According to PET-OMAD-S+D3(BJ) (machine-learned potential), layered perovskite La$_2$Li$_2$O$_{10}$Ti$_3$ has a cell volume per atom of 11.1 Å³/atom. According to rev-vdW-DF2, trigonal SSeW (#156) (ε$_{biax}$ = +0.8% in the (0001) plane) has a cell volume per atom of 19.7 Å³/atom. As measured, O2Sn (P42/mnm) has a volume of 11.91 Å³/atom (diffraction). According to rigid-ion Morse (force field), hexagonal O$_2$Sn (#180) has a cell volume per atom of 24.0 Å³/atom. At the AM05+SOC level, CsCl-type RuSi (#221) (ε$_{biax}$ = +1.6% in the (001) plane) shows a cell volume per atom of 12.6 Å³/atom. In experiments on W (Im-3m), the volume is 15.85 Å³/atom (298 K, diffraction). At the LDA level, W (Im-3m) shows a cell volume per atom of 15.4 Å³/atom. In experiments on unstrained HfO2 (P21/c), the volume is 11.53 Å³/atom (diffraction). According to SevenNet-l3i5 (machine-learned potential), tetragonal HfO$_2$ (ε$_{biax}$ = -0.8% in the (001) plane) has a cell volume per atom of 11.1 Å³/atom. According to PBEsol, rhombohedral BiLi$_6$Sb (#166) (ε$_{biax}$ = +1% in the (0001) plane) has a cell volume per atom of 18.1 Å³/atom. According to revPBE, trigonal BrNNi$_2$ (#156) (at 15 GPa) has a cell volume per atom of 13.2 Å³/atom. According to PBE, trigonal BGaN$_3$Sc (#156) has a cell volume per atom of 10.7 Å³/atom. At the PBEsol level, trigonal Mn$_2$Te$_3$Zn (#164) (uniaxial strain ε = -1% along [0001]) shows a cell volume per atom of 21.8 Å³/atom. In the lab, NiGa (Pm-3m) shows a volume of 12.09 Å³/atom (diffraction). At the RPBE level, B2 NiGa (Pm-3m) shows a cell volume per atom of 12.8 Å³/atom. At the PBEsol level, rhombohedral AlCr$_2$CuTe$_6$ (#146) shows a cell volume per atom of 23.6 Å³/atom. According to PBE, cubic LaSc$_2$ (#227) has a cell volume per atom of 30.6 Å³/atom. At the PET-MAD-S 1.6+D3(BJ) (machine-learned potential) level, rhombohedral HfNi$_2$Sn$_2$Zr (#160) (uniaxial strain ε = +1% along [0001]) shows a cell volume per atom of 18.6 Å³/atom. At the PET-OMAD-S (machine-learned potential) level, rhombohedral Li$_2$NbO$_6$Sb (#146) shows a cell volume per atom of 10.5 Å³/atom. In experiments on PbZrO3 (Amm2), the volume is 14.36 Å³/atom (diffraction). According to PBEsol, PbZrO3 (Amm2) has a cell volume per atom of 14.5 Å³/atom. Experiment gives unstrained MgS (Fm-3m) a volume of 17.61 Å³/atom (diffraction). According to PET-MAD-S 1.6+D3(BJ) (machine-learned potential), hexagonal MgS (#186) (ε$_{biax}$ = -0.75% in the (11$\bar{2}$0) plane) has a cell volume per atom of 22.2 Å³/atom. At the PBEsol level, trigonal CuO$_2$Zn (#156) shows a cell volume per atom of 11.4 Å³/atom. At the r2SCAN level, HfZrTi2O8 (Amm2) shows a cell volume per atom of 10.5 Å³/atom. Measurements on unstrained O2Si (P1) find a volume of 14.74 Å³/atom (diffraction). According to Vashishta (force field), triclinic O$_2$Si (#1) (ε$_{biax}$ = -1.2% in the (001) plane) has a cell volume per atom of 16.6 Å³/atom. At the PET-OMat-S (machine-learned potential) level, orthorhombic Nb$_2$Si$_6$Ti (#21) shows a cell volume per atom of 14.6 Å³/atom. According to PBE, orthorhombic BaCoNiO$_5$Sr (#47) (at 6 GPa) has a cell volume per atom of 12.5 Å³/atom. As measured, AuSn4 (Aea2) has a volume of 24.84 Å³/atom (diffraction). At the r2SCAN level, eta-AuSn$_4$ (#68) shows a cell volume per atom of 25.5 Å³/atom. According to LDA, 2H-WTe2 (P63/mmc) has a cell volume per atom of 24.3 Å³/atom.